Simulation summary

PET-OMAD-S (machine-learned potential) predicts that Cu_Nb in 1T-niobium disulfide (P-3m1, no. 164) (substituted fraction x = 1/9) (remark: doubtful: it includes the strain energy of another functional's geometry) has a substitution energy E_sub of 3.8 eV.

r²SCAN predicts that tetragonal AgPrSb₂ (P4/nmm, no. 129) has an atomic volume of 26 Å^3/atom.

GGA-PBEsol gives tetragonal Ba₂I₂MgS₂ (I4/mmm, no. 139) a hole effective mass (harmonic mean over directions) of 0.861 m₀, a G_H of 19.98 GPa, a Hill-averaged Young's modulus of 50.58 GPa, an elastic stiffness constant C11 of 73.80 GPa, an elastic stiffness constant C12 of 28.03 GPa and an elastic stiffness constant C13 of 17.95 GPa.

GGA-PBEsol gives the (110) surface of cubic BiIrTh (F-43m, no. 216) (12.0 Å thick film) a calculated band gap of 0.0 eV.

PET-OMat-S (machine-learned potential) gives orthorhombic Mg₂ScSn₃ (Cmmm, no. 65) an E_f of -0.3 eV atom⁻¹.

r2SCAN+SOC predicts that neutral Srᵢ in orthorhombic AuSr₂ (Pnnm, no. 58) (24-atom host supercell) has a density of states N(E) averaged over approximately E_F ± 0.4 eV of 0.735 states/eV per atom.

r2SCAN+SOC gives trigonal CdO₈Zn₇ (P3m1, no. 156) a calculated width of the largest electronic gap close to E_F of 0.579 eV and a calculated energy of the lowest unoccupied state relative to the highest occupied state of 0.579 eV.

DFT-LDA predicts that orthorhombic BaHf₂PbS₈Sr₂ (Amm2, no. 38) (remark: doubtful: it includes the strain energy of another functional's geometry) has an alloy formation enthalpy from the Cmmm parent compounds BaSrHfS₄ and PbSrHfS₄ of -1.476 meV per atom.

r²SCAN predicts that neutral V_Sc (site 2 of 3) in monoclinic InN₆Sc₃Y₂ (C2, no. 5) (36-site supercell, all Δμ = 0 relative to the elemental phases) has an E_f of 9.7 eV.

r²SCAN predicts that neutral V_Ti in orthorhombic MoPd₆Ti (Pmm2, no. 25) (32-atom host supercell) has a density of states N(E) averaged over approximately E_F ± 0.4 eV of 0.678 states/eV per atom.

HSE gives monoclinic BiCs₂O₁₀SbSr₄ (C2/m, no. 12) a calculated band gap of 3.2 eV.

vdW-DF3-opt2 predicts that the (10-10) surface of hexagonal MgYZn (P-62m, no. 189) (6.4 Å thick film) (remark: doubtful: it includes the strain energy of another functional's geometry) has a surface energy σ of 1.3 J m-2.

HSE gives the (110) surface of tetragonal La₂MgZn (P4/mmm, no. 123) (8.0 Å thick film) a work function of 3.1 eV.

GGA-PBEsol gives β-magnesium molybdate a threshold energy for strong absorption (10 per micrometer) of 4.040 eV, a R(589 nm) of 14.05 %, a refractive index at 589 nm of 2.199, an extinction coefficient κ (λ = 589 nm) of 0.000, a refractive index at 193 nm of 2.196 and an extinction coefficient κ (λ = 193 nm) of 0.906. In the lab, it shows a refractive index of 1.82 (powder, at 589 nm, least principal value, grain immersion in white light).

PET-OMAD-S (machine-learned potential) gives the (100) surface of tetragonal Al₂Cu₅Ga (I4/mmm, no. 139) (8.4 Å thick film) a surface energy σ of 1.0 J m-2.

HSE06+D3 predicts that a 2D sheet of rhombohedral ScI₃ (scandium iodide) (R-3, no. 148) (1 monolayer) has an average nearest-neighbour interatomic distance of 2.885 Å, a thickness between the outermost atoms of 3.350 Å and a unit cell dimension a of 7.264 Å.

MS0 gives the (110) surface of tetragonal Al₃AuRu₂ (P4/mmm, no. 123) (6.5 Å thick film) a calculated band gap of 0.0 eV.

HSE predicts that neutral V_B in triclinic BaBiBO₄ (barium bismuth oxyborate) (P-1, no. 2) (28-site supercell, all Δμ = 0 relative to the elemental phases) has an E_f of 9.8 eV.

mBEEF gives monoclinic IrRhW (P2₁/m, no. 11) (remark: doubtful: it includes the strain energy of another functional's geometry) an E_f of -0.3 eV atom⁻¹.

r²SCAN predicts that Cu_W in hexagonal Rh₃W (P6₃/mmc, no. 194) (substituted fraction x = 1/6) has a unit cell dimension a of 5.444 Å, a lattice constant c of 4.345 Å, a mean dopant-site bond length (CN = 12) of 2.714 Å and a relative change in mean atomic volume of -0.700 %.

HISS predicts that the (010) surface of orthorhombic Ca₂SnTe₃ (Immm, no. 71) (9.5 Å thick film) (remark: doubtful: it includes the strain energy of another functional's geometry) has a surface energy σ of 0.3 J m-2.

mTASK gives Pt substituting for Ir in VIr3 (Pm-3m) (1 in 24) a density of states N(E) averaged over approximately E_F ± 0.4 eV of 0.515 states/eV per atom.

r²SCAN predicts that orthorhombic Ag₂Ga₂La₃NiSn (Amm2, no. 38) has a density of states N(E) averaged over approximately E_F ± 0.4 eV of 0.611 states/eV per atom.

r²SCAN gives the (10-10) surface of MgPd3Au3 (P63/m) (12.8 Å film) a surface energy σ of 1.3 J m-2.

GGA-PBEsol predicts that MgScNi (P4/mmm) has a density of states N(E) averaged over approximately E_F ± 0.4 eV of 0.655 states/eV per atom.

r2SCAN+D3(BJ) predicts that the (110) surface of NaBH3 (P-1) (11.2 Å film) has an E_vac − E_VBM of 5.2 eV.

GGA-PBEsol gives neutral V_La in trigonal Al₃FeLa₃Si₂ (P31m, no. 157) (27-site supercell, all Δμ = 0 relative to the elemental phases) (remark: doubtful: the cell isn't fully relaxed) an E_f of 3.7 eV.

r²SCAN gives orthorhombic Au₄In₂Pd (Cmmm, no. 65) a density of states N(E) averaged over approximately E_F ± 0.4 eV of 0.355 states/eV per atom.

PBEsol+D3(BJ) predicts that the (100) surface of orthorhombic AgInS₂ (silver indium sulfide) (Pmn2₁, no. 31) (10.3 Å thick film) has a CBM depth below vacuum of 4.8 eV.

r²SCAN predicts that Br_I in tetragonal Cl₂I₂MgRb₂ (I4/mmm, no. 139) (substituted fraction x = 1/10) has a calculated width of the largest electronic gap close to E_F of 4.283 eV and a calculated energy of the lowest unoccupied state relative to the highest occupied state of 4.283 eV.

GGA-PBEsol predicts that orthorhombic BiNbO₄ (bismuth niobate) (Cmc2₁, no. 36) has an E_f of -2.2 eV atom⁻¹.

HSE predicts that S_P in triclinic BaIr₈P₄ (P-1, no. 2) (substituted fraction x = 1/8) has a density of states N(E) averaged over approximately E_F ± 0.4 eV of 0.278 states/eV per atom.